Al6TaTi [#65] by DFT (LDA) => DOS near EF (about ±0.2 eV) 0.290 states/eV per atom
NbTaO5 [#71], pressure: 1.5 GPa by DFT (PBE) => length of lattice vector a 3.851 angstrom, b lattice parameter 7.752 angstrom, lattice parameter c 13.12 angstrom, density 5.999 g/cm³, average nearest-neighbor distance 1.937 angstrom, shortest O–neighbor distance in the first coordination shell 1.904 angstrom
AlCo2Gd2As [#99] by DFT (PBE) => ΔEf -0.62 eV/atom
GaInO3 [#140], pressure: 9 GPa by DFT (PBE) => atomic volume 10.7 Å³ per atom [observed: GaInO3 (P63/mmc) at ambient pressure: volume = 11.42 Å³/atom (diffraction)]
NbHfC2 [#187] by DFT (PBEsol) => atomic volume 11.9 Å³ per atom
TiTaC2 [P4/mmm] by WC => DOS near EF (about ±0.2 eV) 0.294 states/eV per atom, mean carrier speed at the Fermi energy 6.822 10⁵ m/s
NiPtFeMn [#99] by DFT (PBEsol) => atomic volume 12.6 Å³ per atom
GaAl5P6 [#157] by HSE06@PBE => calculated Eg (direct) 2.924 eV
wurtzite aluminum nitride [#186], +3.38% [1-100]/[0001] shear strain by DFT (PBE) => calculated Eg (direct) 3.995 eV [observed: unstrained AlN (P63mc): band gap = 6.02 eV]
PtCo4Fe5 [#123] by DFT (PBEsol) => DOS near EF (about ±0.2 eV) 0.769 states/eV per atom, near-EF spin polarization -61.13 %, maximum site-projected spin moment 2.819 μ_B
ε-manganese metal by DFT (r2SCAN) => DOS near EF (about ±0.2 eV) 1.255 states/eV per atom
moncheite (platinum ditelluride) by rev-vdW-DF2 => DOS near EF (about ±0.2 eV) 0.418 states/eV per atom
BaSrZr2O6 [P4/mmm] by PET-OMAD-S+D3(BJ) (machine-learned potential) => atomic volume 14.1 Å³ per atom
Mg2Zn2S3Se [P3m1] by AM05+U => atomic volume 21.4 Å³ per atom
GeBi2Sb2Te7 [#164], (0001) plane strained biaxially by +1% by HSE06@PBE (remark: doubtful: the step to a band edge, which was taken from another method's bands, may not hold here) => calculated Eg (direct) 0.420 eV
rock-salt GeSe [Fm-3m] by DFT (r2SCAN) => atomic volume 22.1 Å³ per atom [observed: GeSe (Pnma): volume = 22.57 Å³/atom (diffraction)]
InCsO2 [#194] by MACE-MPA-0 (machine-learned potential) => ΔEf -1.53 eV/atom
TiMo2WSe8 [#187] by DFT (PBEsol) (remark: doubtful: it includes the strain energy of another functional's geometry) => ΔEf -0.74 eV/atom
TmEu2Sn5 [Cmcm] by PBE+U => atomic volume 28.3 Å³ per atom
MoWSSe3 [#8], (100) plane strained biaxially by -1.6% by GFN1-xTB (tight binding) => calculated Eg (direct) 1.408 eV
cubic cadmium selenide [#216] by PBE+D3 => atomic volume 28.8 Å³ per atom [observed: CdSe (P63mc): volume = 28.05 Å³/atom (diffraction)]
InSc7N8 [#10], -1.2% [001] uniaxial strain by PET-OMAD-S (machine-learned potential) => total energy per atom referenced to zero strain 1.923 meV per atom, uniaxial stress (+ tensile, − compressive) -4.453 GPa
NaAuBr2 [R-3m], at 2 GPa by DFT (PBEsol) (remark: doubtful) => harmonic mean of the directional hole effective masses 0.860 m0
Ga2InAlO6 [#146], keeping the ScInGa2O6 lattice by hybrid DFT (HSE06) => calculated Eg (direct) 3.869 eV